Formula  Space group  System  expt.  Theory  Remark  Bulk elastic modulus [GPa]
monoclinic FePdNi  C2/m  -  -  MACE-MPA-0 (machine-learned potential)  -  178
orthorhombic Fe5Ni6Ge  Immm  -  -  PET-OMat-S (machine-learned potential)  -  161
monoclinic Fe2PdNi6  C2/m  -  -  SevenNet-0 (machine-learned potential)  -  182
tetragonal BeAg2GeS4  I-42m  -  -  r²SCAN  -  71
cubic Rh2AgGe  Fm-3m  -  -  r²SCAN  -  199
hexagonal U2Hf  P6/mmm  -  -  GGA-PBEsol  -  130
cubic Nb6GaBi  Pm-3  -  -  N12  doubtful: the cell is unstable against strain in DFT  170
orthorhombic WCrPd6  Pmm2  -  -  PET-OMat-S (machine-learned potential)  -  179
hexagonal TlRbLa2O4  P-6m2  -  -  r²SCAN  -  75
tetragonal K5AgO2Po  P4/mmm  -  -  HSE  -  22
monoclinic PtFePdNi  P2/m  -  -  r²SCAN  -  205
InBiNb2O8  I-4  -  -  CHGNet 0.3.0+D3(BJ) (machine-learned potential)  -  137
tetragonal NpSe2 (neptunium diselenide)  P4/nmm  -  -  MACE-MPA-0 (machine-learned potential)  -  73
tetragonal ZrPt4Au4  I4/mmm  -  -  PET-OMat-S (machine-learned potential)  -  184
cubic TiNb4Mo  F-43m  -  -  GGA-PBEsol  -  176
rhombohedral ordered YTe0.5S0.5  R3m  -  -  r²SCAN  -  79
AgSn2Se3  C2/m  C2/m order  -  MACE-MPA-0 (machine-learned potential)  -  52
cubic YS (yttrium monosulfide)  Fm-3m  on the lattice of LaS  YS (Fm-3m): bulk modulus 93 GPa (powder, high-pressure energy-dispersive XRD)  r²SCAN  -  38
tetragonal CuFeBi  P4/nmm  -  -  rVV10  -  69
Li2Cd2PSb  R3m  -  -  r²SCAN  -  49
La2V2C3  C2/m  -  -  SevenNet-l3i5 (machine-learned potential)  -  106
AuCu3-type PuAl3  -  -  -  MACE-MPA-0 (machine-learned potential)  not the ground state  76
TiCo7  Fm-3m  -  -  DFT-LDA  -  227
trigonal RbCaSbBr6  P312  -  -  GGA-PBEsol  -  11